Computed values

r2SCAN+rVV10 predicts that Tl2MnSiS4 (P-1, triclinic) has a formation energy per atom of -0.77 eV per atom.
DFT-r2SCAN predicts that CeP (Cmmm, orthorhombic) has a formation energy per atom of -1.38 eV per atom.
r2SCAN+rVV10 predicts that Ba3PtN (P2_1/m, monoclinic) has a formation energy per atom of -0.60 eV per atom.
r2SCAN+rVV10 predicts that Cs8Br3Cl4 (C2/m) has a formation energy per atom of -2.02 eV per atom.
r2SCAN+rVV10 gives La6CP2 (P2_1/c, monoclinic) a formation energy per atom of -0.85 eV per atom.
r2SCAN0 predicts that L21 Mn2VGa has a formation energy per atom of -0.42 eV per atom.
DFT-r2SCAN gives Na2BiF6 (P4_2/mnm, tetragonal) a formation energy per atom of -2.58 eV per atom.
DFT-r2SCAN predicts that a statistically disordered mixed crystal of Co0.5Ru0.5Si (P2_13, cubic) has a formation energy per atom of -0.55 eV per atom.
DFT-r2SCAN gives Sm7Rh3 (P6_3mc, hexagonal) a formation energy per atom of -0.57 eV per atom.
r2SCANh predicts that TiRh (P4/mmm, tetragonal) has a formation energy per atom of -0.87 eV per atom. Measurements on TiRh (phase not stated) find a formation enthalpy of -143 kJ/mol, or -0.741 eV/atom (calorimetry at 1400 K, high-temperature mixing calorimetry).
DFT-r2SCAN gives Ba6Ge2N (P2_1/c, monoclinic) a formation energy per atom of -0.62 eV per atom.
revTPSS predicts that 2D layered perovskite Cs3Sb2I9 has a formation energy per atom of -0.95 eV per atom.
r2SCAN0 gives Ti2CS (P63/mmc) a formation energy per atom of -1.44 eV per atom.
PBE0 gives fct FePt a formation energy per atom of -0.51 eV per atom. Measurements on it find a formation enthalpy of -45.9 kJ/mol.
DFT-r2SCAN predicts that BaRhZn (P4/nmm, tetragonal) has a formation energy per atom of -0.37 eV per atom.
r2SCAN+rVV10 predicts that Ca4BiSe2 (Cmcm, orthorhombic) has a formation energy per atom of -1.66 eV per atom.